HSE06 predicts that Cs2ZrBr5I [No. 107] (biaxially strained by +0.8% in the (100) plane) has a calculated min. direct gap of 3.410 eV.
HSE06 gives PbGeTeO6 [P312] a calculated min. direct gap of 3.818 eV.
DD-r2SCANH predicts that Au2AlBSe4 [No. 82] has a calculated min. direct gap of 1.299 eV.
LAK gives ScAlN2 [No. 160] (biaxially strained by -2% in the (11-20) plane) a calculated min. direct gap of 3.752 eV.
HSE06 gives MgCrO4 [No. 14] (in the MgMoO4 lattice) a calculated min. direct gap of 4.319 eV.
MS-PBEl gives ZnPb3O4 [Pmm2] a calculated min. direct gap of 2.047 eV.
r2SCAN predicts that La4Se5S [No. 6] has a calculated min. direct gap of 1.238 eV.
DD-RSH-CAM gives ZnN6 [No. 5] (uniaxial [100] strain of +1%) a calculated min. direct gap of 7.018 eV.
r2SCAN+D4 gives coesite (SiO2) [No. 15] (biaxially strained by +1% in the (010) plane) a calculated min. direct gap of 6.593 eV. When unstrained SiO2 (P42/mnm) is measured, the optical gap is 8.75 eV (single crystal, 290 K, optical absorption threshold).
DD-r2SCANH predicts that chalcopyrite CuAlTe2 (at 0.5 gigapascals) has a calculated min. direct gap of 2.250 eV. As measured, CuAlTe2 (I-42d) at ambient pressure has a band gap of 2.06 eV.
r2SCAN gives AgNa2BiBr6 [No. 146] a calculated min. direct gap of 3.149 eV.
HSE06 gives Mg2HfTiO6 [R3] (+0.75% uniaxial strain along [0001]) a calculated min. direct gap of 5.493 eV.
GLLB-SC gives trirutile-type MgTa2O6 (uniaxial [110] strain of -0.8%) a calculated min. direct gap of 5.378 eV. When MgTa2O6 (P42/mnm) is measured, the optical gap is 4.28 eV (at an unstated temperature, from the absorption edge in transmission, on a single crystal).
HSE06 predicts that Ca2SrBr6 [No. 189] has a calculated min. direct gap of 5.029 eV.
WC gives CuSc2AsS2 [No. 119] a calculated min. direct gap of 1.073 eV.
DD-r2SCANH gives ScAl3N4 [P3m1] (-3% biaxial strain in the (0001) plane) a calculated min. direct gap of 4.652 eV.